DFT results

According to PBEsol, a neutral interstitial Li atom in SnGe3Si2N8 (space group Imm2) (supercell of 28 atoms) has a computed widest gap in the density of states around EF of 1.923 eV and a computed occupied-unoccupied gap of 0.000 eV.
According to PBE0@PBE, Na3SbO3 (space group I-43m) has a computed widest gap in the density of states around EF of 4.803 eV and a computed occupied-unoccupied gap of 4.803 eV.
At the HSE03 level, InGaAl2N4 (space group P-42m) shows a computed widest gap in the density of states around EF of 2.899 eV and a computed occupied-unoccupied gap of 2.899 eV.
According to HSE06, Ga2SeS (space group P3m1) has a computed widest gap in the density of states around EF of 2.026 eV and a computed occupied-unoccupied gap of 2.026 eV.
At the PBE+D3(BJ) level, a C-for-N substitution (site 1 of 2) in β-Ge3N4 (space group P63/m) (1-in-16 replacement) shows a computed widest gap in the density of states around EF of 1.267 eV and a computed occupied-unoccupied gap of 0.620 eV.
According to r2SCAN, an In-for-Zn substitution (3-fold site) in Zn2SnSiO6 (space group R3) (1-in-8 replacement) has a computed widest gap in the density of states around EF of 2.753 eV and a computed occupied-unoccupied gap of 0.000 eV.
According to HSE06, an I-for-Se substitution (site 1 of 3) in In3GaSe3S (space group P3m1) (1-in-12 replacement) has a computed widest gap in the density of states around EF of 1.159 eV and a computed occupied-unoccupied gap of 0.000 eV.
At the PBEsol level, Ga8GeAs7 (space group P-4m2) (dopants on mutually distant sites) shows a computed widest gap in the density of states around EF of 0.297 eV and a computed occupied-unoccupied gap of 0.000 eV.
At the PBEsol level, the neutral Na vacancy in Na2SiO3 (space group Cmc21) (supercell of 36 atoms) shows a computed widest gap in the density of states around EF of 3.986 eV and a computed occupied-unoccupied gap of 0.000 eV.
At the r2SCAN+rVV10 level, GeSiN2O (space group P1) shows a computed widest gap in the density of states around EF of 4.347 eV and a computed occupied-unoccupied gap of 4.347 eV.
According to vdW-DF-cx, a N-for-O substitution (site 1 of 3) in B-Ta2O5 (space group C2/c) (5% N-doped) has a computed widest gap in the density of states around EF of 2.063 eV and a computed occupied-unoccupied gap of 0.067 eV. In experiments on undoped Ta2O5 (phase not stated), the band gap is 3.9 eV.
According to PBEsol, Mg3H4O5 (space group P-3m1) has a computed widest gap in the density of states around EF of 4.091 eV and a computed occupied-unoccupied gap of 4.091 eV.
According to PBE+D3, ordered SnS1.75Se0.25 (space group R3m) has a computed widest gap in the density of states around EF of 0.909 eV and a computed occupied-unoccupied gap of 0.909 eV.
According to PBE, an As-for-Se substitution in Cd3SeTe2 (space group Cm) (1-in-5 replacement) has a computed widest gap in the density of states around EF of 0.410 eV and a computed occupied-unoccupied gap of 0.000 eV.
At the HSE06@PBE level, Ca3SnSe4 (space group Pmmm) shows a computed widest gap in the density of states around EF of 1.615 eV and a computed occupied-unoccupied gap of 1.615 eV.
At the HSE06 level, a Ba-for-Cs substitution in Cs2ZrI6 (space group Fm-3m) (12.5% Ba-doped) shows a computed widest gap in the density of states around EF of 2.024 eV, a net μ_spin per cell of 1 Bohr magnetons and a maximum site-projected spin moment of 0.350 Bohr magnetons.
According to HSE06, a neutral O vacancy (next to 2 Hf and 2 Ti) in HfTiO4 (space group Pc) (24-atom cell) (remark: doubtful: a label or description may not fit the structure that was computed) has a computed widest gap in the density of states around EF of 2.853 eV and a computed occupied-unoccupied gap of 1.662 eV. Measurements on HfTiO4 (orthorhombic, Pbcn) find an optical gap of 3.42 eV (film, annealed, indirect allowed transition, XPS Hf:Ti 0.38:0.62, optical absorption).
According to HSE06, InAl2N3 (space group P3m1) has a computed widest gap in the density of states around EF of 1.655 eV and a computed occupied-unoccupied gap of 1.655 eV.
At the r2SCAN level, a S-for-N substitution (next to 3 Si) in ordered Ge1.5Si1.5N4 (space group R3) (1-in-16 replacement) shows a computed widest gap in the density of states around EF of 2.297 eV and a computed occupied-unoccupied gap of 0.000 eV.
According to HSE06, the neutral Sn vacancy in a sheet of SnSe2 (supercell of 36 atoms) has a computed widest gap in the density of states around EF of 1.078 eV and a computed occupied-unoccupied gap of 1.078 eV.
At the LDA level, a Pb-for-Al substitution in MgInAlO4 (space group R3m) (1-in-4 replacement) shows a computed widest gap in the density of states around EF of 1.180 eV and a computed occupied-unoccupied gap of 0.000 eV.
At the SCAN level, an As-for-S substitution in Zn3SSe2 (space group P3m1) (1-in-4 replacement) shows a computed widest gap in the density of states around EF of 1.659 eV and a computed occupied-unoccupied gap of 0.000 eV.
According to PBE0@PBE, the neutral Te vacancy (site 4 of 4) in GeBi4Te7 (space group P-3m1) (supercell of 36 atoms) has a computed widest gap in the density of states around EF of 1.208 eV and a computed occupied-unoccupied gap of 1.208 eV. In experiments on undoped GeBi4Te7 (P-3m1), the band gap is 0.21 eV (powder, temperature dependence of resistivity in the intrinsic region).
At the RPBE+D3 level, ordered In0.25Ga0.75P (space group R3m) shows a computed widest gap in the density of states around EF of 1.237 eV and a computed occupied-unoccupied gap of 1.237 eV.
At the HSE06@PBE level, ordered Mg0.5Cd0.5S (space group P3m1) shows a computed widest gap in the density of states around EF of 2.994 eV and a computed occupied-unoccupied gap of 2.994 eV.
At the HSE06@PBE level, the neutral Te vacancy in 2H-WTe2 (-1.5% biaxial strain in the (0001) plane, 24-atom supercell) shows a computed widest gap in the density of states around EF of 0.642 eV and a computed occupied-unoccupied gap of 0.642 eV. Experiment gives WTe2 (Pmn21) a band gap of 0.07 eV (nanostructure, 1 layer, micro-focus laser ARPES at 30-40 K).
At the LDA level, a Sb-for-Si substitution in Mg2SnSiN4 (space group I-4) (1-in-4 replacement) shows a computed widest gap in the density of states around EF of 1.673 eV and a computed occupied-unoccupied gap of 0.000 eV.
At the PBEsol level, a neutral Ga-on-Al antisite (site 1 of 2) in ordered Ga0.5Al0.5As (space group P1) (supercell of 36 atoms) shows a computed widest gap in the density of states around EF of 0.758 eV and a computed occupied-unoccupied gap of 0.758 eV.
According to r2SCAN, In4Al4As7Sb (space group Pm) has a computed widest gap in the density of states around EF of 0.726 eV and a computed occupied-unoccupied gap of 0.726 eV.
At the HSE06 level, a Ni-for-Zn substitution (site 2 of 2) in MgZn2O3 (space group Cmc21) (1-in-8 replacement) (remark: doubtful) shows a computed widest gap in the density of states around EF of 2.576 eV. In the lab, MgZn2O3 (alloy, P63mc) shows a band gap of 3.99 eV (film, optical transmission).
According to PBE, a K-for-Ba substitution (site 1 of 3) in Ba5SrO6 (space group C2/m) (1-in-10 replacement) (remark: doubtful: the moment doesn't fit the electron count, so bands are partly filled on this k-mesh) has a computed widest gap in the density of states around EF of 2.518 eV and a computed occupied-unoccupied gap of 0.000 eV.
According to optB88-vdW, the neutral N vacancy (site 2 of 4) in Sc2InN3 (space group P-3m1) (supercell of 36 atoms) has a computed widest gap in the density of states around EF of 0.282 eV and a computed occupied-unoccupied gap of 0.000 eV.